DFT results

At the DFT (r2SCAN) level, an In atom (bonded to 6 O; 3.98 Å from the defect) at an O vacancy holding one H (charge -1; as H on metal; the missing O was bonded to 2 Ga and 1 Zn; nearest metals Ga at 1.7 Å, Ga at 1.9 Å, Zn at 2.4 Å, Ga at 2.6 Å and Ga at 3.7 Å) in non-crystalline In–Ga–Zn oxide with [In]:[Ga]:[Zn] = 2:1:1 (remark: such values missed their lab check, which had only other elements; a learned potential made the glass; the structure isn't a minimum in HSE06; metals trap two of the electrons, and in HSE06 such forms are almost never as stable as charge +1) shows an indium-115 quadrupolar coupling C_Q of -127 MHz and an electric-field-gradient (EFG) asymmetry η of 0.38.
According to rev-vdW-DF2//r²SCAN+rVV10, the ligand transfer F* + Al(CH3)3 → CH3* + AlF(CH3)2, which hands CH3 to a top Ga atom (originally bonded to 3 F and 2 O; already with 2 CH3 in place of as many F; already 2.8 Å from its original site) on fluorinated beta-Ga₂O₃(010), 11.6 F/nm² (A = 1.37 nm² per surface cell) (remark: r2SCAN+rVV10 missed its lab check on barriers; a barrierless path may exist; a higher saddle may lie on the way; a lower path may exist; a surface atom is also pulled from its site; the surface is metastable, as it has a lower form) has an activation energy Ea, referenced to the adsorbed state of 0.93 eV, an apparent activation barrier relative to the separated reactants of -0.23 eV and an energy barrier of the back reaction from the adsorbed products of 1.01 eV.
At the PBE0-D3(BJ)/SMD//B3LYP-D4 level, Ge-Si bond breaking by OH⁻(aq) in SiGe modeled as a Ge(SiH₃)₂(OH)-SiH₃ cluster (3 extra explicit H2O, [etchant] = 1 M, direct route, no adduct) (remark: this method missed its lab check; the change with temperature is unreliable; ωB97M-V's barriers for Ge and SiGe are far above those from measured etch rates) shows a base-10 logarithm of the per-bond Eyring rate in s⁻¹ at 80 °C and an etchant concentration of 1 mol L⁻¹ of -2.3.
At the DFT (r2SCAN) level, H_i near the a-HfO₂/a-In₃GaZn₂O₈ interface (z = 3.0 Å into a-In₃GaZn₂O₈ (z = 0 at interface 1), nearest bonded atoms 1 O at q = +1, 1 Hf and 1 Zn at q = -1) (remark: one site in one model; a metastable level in HSE06; the glass itself may hold the carrier; its depth differs with its charge; the same calculation in HSE06 missed its lab check) shows a defect level (0/-1) above EV of a-In₃GaZn₂O₈ of 0.31 eV.
At the B2GP-PLYP-D3(BJ)//ωB97X-D3(BJ) level, Br-atom loss on electron ionization of gaseous FeBr₂ (products: FeBr⁺ + Br + 2 e⁻) (remark: not checked against measurements) shows a thermochemical threshold Eth(0 K) of 11.89 eV.
At the r²SCAN+rVV10 on rev-vdW-DF2 geometries level, an ordered monolayer of the alcohol C12H26O (R-OH → RO* + H*, R = dodecyl, H* on a surface anion) on pristine anatase TiO₂(101) (2.58 molecules/nm², 1 per cell) (remark: this kind of calculation missed its lab check; such changes were mostly too negative; protons moved, so the layer isn't quite the equation's product) shows a WF shift vs. uncoated substrate (flat-band vacuum-level step) of -1.38 eV.
According to r²SCAN+rVV10//rev-vdW-DF2, tetragonal pentavanadium trisilicide has an E_f of -0.64 eV per atom. When it is measured, the formation enthalpy is -472 kJ/mol (powder, calorimetry).
According to r²SCAN with HSE06 band edges, a fluorine interstitial defect (Fᵢ) in beta-carborundum (under the most favourable growth conditions for the dopant, Δμ_F = -4.09 eV relative to the elemental phase) (remark: a lower state may be missing; not checked against measurements) has a formation energy in the +1 charge state with the Fermi level at the valence band maximum of 4.91 eV, a formation energy in the -1 charge state with the Fermi level at the valence band maximum of 7.21 eV and a formation energy (EF = Eg/2) of 6.02 eV.
At the transition-state theory with Eckart tunneling on ωB97M-V//ωB97X-D3(BJ) level, the formation of SiCl(CH₃)₂(N(CH₃)₂) and Al(CH₃)Cl₂ by gas-phase ligand metathesis of Si(CH₃)₃(N(CH₃)₂) with AlCl₃ (remark: not checked against measurements; the pair may be trapped as a complex) shows a high-pressure-limit log₁₀(reaction efficiency per collision) at 100 °C of -13.8, a high-pressure-limit log₁₀(reaction efficiency per collision) at 200 °C of -12.2, a high-pressure-limit log₁₀(reaction efficiency per collision) at 300 °C of -11.1 and a high-pressure-limit log₁₀(reaction efficiency per collision) at 400 °C of -10.4.
According to transition-state theory on optB88-vdW//r²SCAN+rVV10, the reaction Mo(CO)6 → MoC6O6* (in which the surface's Si-O bond parts) on amorphous SiO₂ dried to 1.4 free OH per nm², with strained Si atoms exposed (supercell area 1.45 nm², p_gas = 10 Pa) (remark: r2SCAN+rVV10 missed its lab check on sticking probabilities; one patch of a glass that a learned potential made; the product can fall back, so it assumes a further step that takes 1 s; the slab has a lower form; with estimated vibrations) has a log10 of the site-normalised net rate (s⁻¹) at 150 °C, parallel reactions not considered of -10.4, a log10 of the site-normalised net rate (s⁻¹) at 250 °C, parallel reactions not considered of -10.9, a log10 of the site-normalised net rate (s⁻¹) at 350 °C, parallel reactions not considered of -11.2 and a log10 of the site-normalised net rate (s⁻¹) at 450 °C, parallel reactions not considered of -11.4.
At the DFT (r2SCAN) level, an O atom (bonded to 3 In at 2.07 to 2.13 Å) in non-crystalline In–Ga–Zn oxide with [In]:[Ga]:[Zn] = 10:1:1 (melt-quench model no. 3, without defects) (remark: such values missed their lab check; a learned potential made the glass) shows an oxygen-17 quadrupolar coupling C_Q of 3.73 MHz and an electric-field-gradient (EFG) asymmetry η of 0.83.
According to r²SCAN+rVV10, a C atom (bonded to 3 H and C; C-C 1.54 Å) of intact adsorbed AlEt3 on adsorbate-free CoSi₂(111) cut to expose an intact Si-Co-Si sandwich layer (0.91 nm⁻² coverage) (remark: at best metastable, as a reacted form is lower) has an internuclear distance of the carbon-hydrogen bond of 1.09 Å and a height above the topmost non-hydrogen atom of the adsorbate-free surface of 2.7 Å.